zinc-blende GaN, (001)-plane biaxial strain: -2.4%, cell clamped out of plane by PBEsol -> strain energy 18.31 meV/atom, half-trace of the in-plane stress tensor (compression negative) -11.12 GPa
ZnMg3S3Se (R3m), +0.5% biaxial strain in the (11-20) plane by r2SCAN -> strain energy 0.377 meV/atom, half-trace of the in-plane stress tensor (compression negative) 0.529 GPa
SeOF₂ (P2₁/m, monoclinic), under 2 GPa pressure by PBEsol+D3 -> V/N 13 Å³ per atom [observed: SeOF2 (Pca21) at ambient pressure: volume = 16.44 Å³/atom (diffraction)]
WMo (P2₁/m, monoclinic) by r2SCAN -> shortest interatomic distance involving W 2.733 Å
BaLuO6Br (P312), at 3 GPa by r2SCAN (remark: without LO-TO splitting) -> highest Γ-point phonon frequency 652 1/cm
Ca₂In₂S₅ (P3̄m1, trigonal), -1.6% (0001) biaxial strain by r2SCAN+D3(BJ)-ATM -> strain energy 4.134 meV/atom, half-trace of the in-plane stress tensor (compression negative) -1.690 GPa
Mg₃Zn₂Se₂Te₃ (R3m, rhombohedral), +2% (101̄0) biaxial strain by HSE06 -> calculated direct gap Eg,dir 1.698 eV
SnSi₇ (R3m, rhombohedral), (0001)-plane biaxial strain: -3%, cell clamped out of plane by WC -> calculated band gap Eg 0.0 eV
Ga₃Al₂Bi₅ (I4̄m2, tetragonal) by optB88-vdW -> average DOS within approximately ±0.2 eV of the Fermi level 0.095 states/eV per atom
HfZr₂TiN₂ (Pm, monoclinic) by r2SCAN+SOC -> average DOS within approximately ±0.2 eV of the Fermi level 0.438 states/eV per atom
Ba₂BiInS₅ (Cmc2₁, orthorhombic) by PBEsol -> minimum optical phonon frequency ω_min at the Γ point (imaginary modes negative) 39.55 1/cm
NbGaBr₆ (R3̄, rhombohedral) by PET-MAD-S 1.6 (machine-learned potential) (remark: without LO-TO splitting) -> highest Γ-point phonon frequency 208 1/cm